First-principles data

When Sc3GaO (Pmmm) is calculated with PBEsol, the lowest optical phonon at the zone centre (negative if imaginary) is 107.1 cm⁻¹. We ran PBEsol on Mo3InO9 (P6mm) (+1.2% uniaxial strain along [0001]) and found that its net moment is 0.05 μB per atom. We ran r2SCAN-L on Pt2Al3 (P63/mmc) and found that its energy of formation is -0.85 eV per atom. As measured, Pt2Al3 (P-3m1) has a formation enthalpy of -475 kJ/mol (quoted from the de Boer and Pretorius compilations). When AlRu2MoN4 (P3m1) is calculated with r2SCAN+rVV10, the density of states within about 0.2 eV of the Fermi level is 0.428 states/eV per atom. We ran r2SCAN on Pb5Sn2Se2Te5 (R3m) (at 2 GPa) and found that its lattice constant a is 4.456 Å, its lattice constant c is 76.34 Å, its density is 7.851 g/cm³, its mean distance to the nearest neighbour is 3.121 Å, its shortest distance from Sn to its first shell of neighbours is 3.017 Å and its longest distance from Sn to its first shell of neighbours is 3.142 Å. When Lu2ZnNi2 (Immm) is calculated with MS-B86bl, the density of states within about 0.2 eV of the Fermi level is 0.564 states/eV per atom. When CoCu2Ni2 (I4mm) is calculated with PET-OMat-S (machine-learned potential), the elastic constant C44 is 109.4 GPa, the Poisson's ratio (Hill average) is 0.317, the longitudinal speed of sound in a polycrystal is 5.515 km/s, the transverse speed of sound in a polycrystal is 2.853 km/s and the elastic Debye temperature is 425.6 K. We ran PBEsol on Ni2Fe2Co2Pd (Pm) (Pm order with 46% unlike pairs) and found that its volume is 11.4 Å³ per atom. When Co3Cu2AgSb6 (R-3) (constrained to the Co3AgPd2Sb6 lattice) is calculated with r2SCAN, the mean distance to the nearest neighbour is 2.585 Å and the mean distance from the Cu site to its 8 nearest neighbours is 2.759 Å. When MoCu3RuNi3 (Pmm2) is calculated with vdW-DF, the density of states within about 0.4 eV of the Fermi level is 1.128 states/eV per atom. When NaCuMnSe2 (Cm) is calculated with HSE06, the largest spin moment on one atom is 4.388 μB. When SrAgAs (P-6m2) is calculated with r2SCAN, the density of states within about 0.2 eV of the Fermi level is 0.117 states/eV per atom, the shear modulus (Hill average) is 30.27 GPa, the Young's modulus (Hill average) is 76.70 GPa, the elastic constant C11 is 124.8 GPa, the elastic constant C12 is 52.54 GPa and the elastic constant C13 is 17.52 GPa. We ran PBE on Lu2FeAs2 (Cmc21) and found that its energy of formation is -0.95 eV per atom. When YNaGe2S4 (P2/m) is calculated with LDA (remark: doubtful), the hole mass (harmonic mean over directions) is 0.545 m_e. We ran PBEsol on YMnC2 (Cmcm) (90° spin-spiral state) and found that its computed band gap is 0.00 eV. When carbon disulphide (CS2) (Cmce) is calculated with PET-OMat-S+D3(BJ) (machine-learned potential), the volume is 25.7 Å³ per atom. When N (C2221) (at 0.5 GPa) is calculated with M06-SX, the onset of strong absorption (10 per μm) is 10.90 eV, the reflectance at 589 nm is 2.545 %, the refractive index at 589 nm is 1.380, the extinction coefficient at 589 nm is 0.000, the refractive index at 193 nm is 1.447 and the extinction coefficient at 193 nm is 0.000. When N2 (solid) at ambient pressure is measured, the refractive index is 1.22 (4 K). We ran r2SCAN on PbCa2NP (P4/mmm) and found that its density is 5.072 g/cm³, its mean distance to the nearest neighbour is 2.584 Å, its lattice constant a is 4.769 Å, its lattice constant c is 4.784 Å and its mean distance from the Pb site to its 2 nearest neighbours is 2.392 Å. When Nb4B2TiSe (P-6m2) is calculated with r2SCAN, the energy of formation is -0.50 eV per atom. We ran PBEsol on Ga3B2P2Sb3 (I-4m2) and found that its volume is 20.7 Å³ per atom. We ran LDA on Mn2Ga2Si (P-3m1) (-3% (0001) biaxial strain, out-of-plane dimension fixed) and found that its density of states within about 0.2 eV of the Fermi level is 0.835 states/eV per atom, its spin polarisation near the Fermi level is -23.71 %, its largest spin moment on one atom is 1.173 μB, its magnetocrystalline anisotropy (positive for an easy axis) is 0.069 meV/atom, its magnetocrystalline anisotropy per volume (positive for an easy axis) is 0.883 MJ/m³ and its orbital moment of the most magnetic element is 0.028 μB. When SrZrTeO6 (P312) is calculated with r2SCAN, the hole mass (harmonic mean over directions) is 5.276 m_e, the shear modulus (Hill average) is 44.64 GPa, the Young's modulus (Hill average) is 115.9 GPa, the elastic constant C11 is 220.6 GPa and the elastic constant C12 is 113.5 GPa. We ran LDA (VWN) on TiZrBi (P4/nmm) (constrained to the ScZrBi lattice) and found that its density of states within about 0.2 eV of the Fermi level is 1.468 states/eV per atom. When Zr3Se (Cmcm) is calculated with PBEsol, the bulk modulus is 122 GPa.